Sr4CuCoN4 (space group C2/m), -0.5% biaxial strain in the (001) plane by RPBE => volume per atom 19.1 Å^3/atom
AlB5As6 (space group Amm2) by PBE+D3(BJ) => E_f 0.52 eV atom⁻¹
Zn2PI (space group P3m1) by PBE+D3(BJ) => frequency of the lowest Γ-point optical mode (negative values denote imaginary frequencies) 46.58 cm-1
VReS4, nanosheet by r2SCAN => CBM effective mass 0.53 m0
h-BN, +1.5% [1-100] uniaxial strain by optB88-vdW => strain-induced change in total energy 5.053 meV atom⁻¹, uniaxial normal stress (compression negative) 12.23 GPa
Cs2AgBiBr6 (space group P4/mmm), P4/mmm atomic arrangement with 33% mixed pairs by PW91 (remark: doubtful: it includes the strain energy of another functional's geometry) => ΔE vs. Fm-3m order 48.80 meV atom⁻¹
L10 NiFe, at 15 GPa by SevenNet-l3i5 (machine-learned potential) => volume per atom 10.4 Å^3/atom; vs experiment: NiFe (P4/mmm) at ambient pressure: volume 11.49 Å³/atom (diffraction)
CdSe (space group P63mc), on the lattice of CdS by PBEsol (remark: doubtful) => average electronic part of the relative permittivity 7.513, n_∞ (orientational average) 2.741; vs experiment: unstrained CdSe (P63mc): refractive index 2.4 (at 4300 nm); unstrained CdSe (wurtzite, P63mc): electronic permittivity 6.1 (directional average)
Pt5CoAl6 (space group Cmmm) by PBEsol => net magnetization 0.06 Bohr magnetons per atom
SMoO6, nanosheet by PBE => density of states within about 0.2 eV of the Fermi energy 0.231 states/eV per atom
PdB3P3 (space group Amm2) by PET-OMAD-S (machine-learned potential) => E_f 0.15 eV atom⁻¹
hexagonal GeSb4Te7, ε_biax = -1% in the (0001) plane by rVV10 => strain-induced change in total energy 1.429 meV atom⁻¹, average in-plane normal stress (+ tensile, − compressive) -0.693 GPa
K2ClBr (space group R-3m), ε_biax = -1% in the (0001) plane by r2SCAN+rVV10 => volume per atom 32.3 Å^3/atom
ZrSiC2 (space group P63mc) by SevenNet-l3i5+D3(BJ) (machine-learned potential) (remark: doubtful: the cell is unstable against strain in DFT) => elastic constant C44 17.04 GPa, polycrystalline Poisson's ratio ν (Hill average) 0.362, longitudinal acoustic velocity (polycrystalline average) 6.579 km/s, polycrystalline shear wave velocity 3.060 km/s, elastic Debye temperature θ_D 430.9 K
D023 ZrAl3 (space group I4/mmm), at 5 GPa by PBEsol => density of states within about 0.2 eV of the Fermi energy 0.263 states/eV per atom
K6TaNbSe8 (space group R3) by PET-MAD-S 1.6 (machine-learned potential) => volume per atom 32.6 Å^3/atom
V2MoS6 (space group P42/mnm), at 5 GPa by r2SCAN => density of states within about 0.4 eV of the Fermi energy 0.660 states/eV per atom
delafossite YCuO2 (space group R-3m), at 1.5 GPa by r2SCAN => CBM effective mass 0.67 m0
Fe5B2P (space group I4/mcm), ε_biax = +3% in the (001) plane by PBEsol => net magnetization 1.04 Bohr magnetons per atom; vs experiment: unstrained Fe5B2P (tetragonal Cr5B3 type, I4/mcm): saturation moment per atom 1 μB (ceramic, 5 K, SQUID magnetometry)
W7Re (space group C2/m) by PBEsol => density of states within about 0.2 eV of the Fermi energy 0.599 states/eV per atom
GaN by r2SCAN => G_H 112.6 GPa, aggregate Young's modulus Y (VRH) 283.6 GPa, elastic constant C11 354.6 GPa, elastic constant C12 134.1 GPa, elastic constant C13 94.19 GPa; vs experiment: shear modulus 123 GPa (isotropic average of measured elastic constants), Young's modulus 290 GPa, C11 390 GPa (wurtzite), C12 145 GPa (298 K), C13 106 GPa (wurtzite)
ThSi (space group P63/mmc), uniaxial strain ∥ [0001]: +3%, transverse dimensions constant by PET-OMat-S (machine-learned potential) => frequency of the lowest Γ-point optical mode (negative values denote imaginary frequencies) 67.06 cm-1
MnNiO2 (space group P4/mmm) by r2SCAN => density of states within about 0.2 eV of the Fermi energy 0.389 states/eV per atom, average Fermi velocity 2.782 10⁵ m/s, spin polarisation in the vicinity of the Fermi level -26.34 %, largest atomic spin magnetic moment 4.377 μB
SiO2 (space group I41/amd) by WC => E_f -2.76 eV atom⁻¹; vs experiment: SiO2 (phase not stated): formation enthalpy -911 kJ/mol, or -3.15 eV/atom